## ScAuGe (101̄0) (P6₃mc), 3.7 Å film
r2SCAN meta-GGA results
work function: 4.5 eV

## PbSi2Ge3 (Imm2), (010) surface, 18.4 Å film
AM05 results
work function: 4.5 eV

## niobium monoboride (NbB), (001) surface slab, about 8 Å thick, with Ta for the outermost Nb
r2SCAN meta-GGA results
work function: 3.6 eV

## ordered Hf₀.₅Zr₀.₅Si₂ (1 0 0) (Pmma), 7.3 Å film
vdW-DF-C09 results
work function: 4.2 eV

## SbTe (P-3m1), (10-10) surface, 12.4 Å film
PW91 results
work function: 4.0 eV

## HfNbCrN₃ (112̄0) (P3m1), 9.5 Å film
DFT (PBE) results
remark: doubtful
work function: 3.5 eV

## Ti₃N₂ (0001) (R3̄c), 9.5 Å film
BLYP results
work function: 4.2 eV

## HfVSi (1 0 0) (P4/nmm), 5.4 Å film
r2SCAN meta-GGA results
work function: 4.2 eV

## titanium (Ti) (Fm3̄m), (1 1 0) facet, 8.6 Å film
DFT (PBEsol) results
work function: 3.4 eV
measured: Ti (P63/mmc): work function 4.33 eV

## FeNi₂Br₆ (C2/m), two-dimensional crystal, 1 layer
rev-vdW-DF2 results
work function: 5.5 eV

## RuNiAl₂ (1 1 0) (P4/mmm), 4.2 Å film
DFT (PBE) results
work function: 4.7 eV

## rocksalt yttrium monosulfide (0 0 1), 10.9 Å film
DFT-LDA results
work function: 2.8 eV

## Hf2P2S (P-3m1), (11-20) surface, 7.5 Å film
HSE06 hybrid DFT results
remark: doubtful: the step to a band edge, which was taken from another method's bands, may not hold here
work function: 4.3 eV

## NbSe2 (P63/mmc), sheet, 4 layers
rev-vdW-DF2 results
work function: 5.8 eV
measured: NbSe2 (P63/mmc): work function 5.9 eV

## WC-type tantalum nitride (112̄0), 4.4 Å film
DFT (PBEsol) results
work function: 4.2 eV
measured: TaN (phase not stated): work function 4.3 eV (film, approximate, gate metal)

## ordered Mg₀.₂₅Cd₀.₇₅O (0 1 0) (Amm2), 4.3 Å film
DFT (PBEsol) results
work function: 5.4 eV

## MoReS4 (Pm), sheet, 1 layer
DFT (PBE) results
work function: 4.3 eV

## B2 MgSc (1 1 0), 10.1 Å film
DFT (PBEsol) results
work function: 3.8 eV

## C, B substituting for C in a sheet, 1.85% B
DFT (PBE) results
remark: doubtful: the k-mesh, or the interpolation on it, may be too coarse
work function: 4.6 eV

## ordered W₀.₅Mo₀.₅ (1 0 0) (Cmmm), 6.3 Å film
DFT (PBE) results
work function: 4.0 eV

## PtNiAl₂ (1 0 0) (I4/mmm), 8.3 Å film
DFT (PBEsol) results
work function: 4.8 eV

## marcasite-type ruthenium diarsenide (0 1 0), 9.3 Å film
DFT (PBE) results
remark: doubtful: the k-mesh, or the interpolation on it, may be too coarse
work function: 4.9 eV

## PdNiSi₂ (1 0 0) (Pmn2₁), 8.5 Å film
DFT (PBE) results
work function: 4.7 eV

## nickel trialuminide (NiAl₃) (P2₁/m), (0 1 0) facet, 7.2 Å film
DFT (PBE) results
work function: 4.0 eV

## TiAu, (110) film, about 7 Å thick, with Pt for the outermost Au
DFT (PBEsol) results
work function: 4.1 eV

## tetragonal WSi2 (I4/mmm), (101) surface, 14.8 Å film
DFT (PBEsol) results
work function: 5.1 eV
measured: WSi2 (I4/mmm): work function 4.7 eV (300 K)

## nickel hydride (NiH), (001) surface slab, about 11 Å thick, with Co for the outermost Ni
DFT (PBEsol) results
work function: 4.9 eV

## orthorhombic silver(II) fluoride, two-dimensional crystal, 1 layer
DFT-LDA results
work function: 7.4 eV

## CrNbSeS3, sheet
HSEsol results
remark: doubtful: this k-mesh is coarse for a metal
work function: 5.9 eV

## RuCuAl₄ (1 0 1) (P4/mmm), 13.4 Å film
r2SCAN meta-GGA results
work function: 4.4 eV

## fcc nickel (1 1 1), 4.0 Å film
DFT (PBEsol) results
work function: 5.2 eV
measured: work function 5.2 eV ((111) face)

## GeSi₃C₃Sn (112̄0) (P3m1), 5.0 Å film
DFT-LDA results
work function: 4.8 eV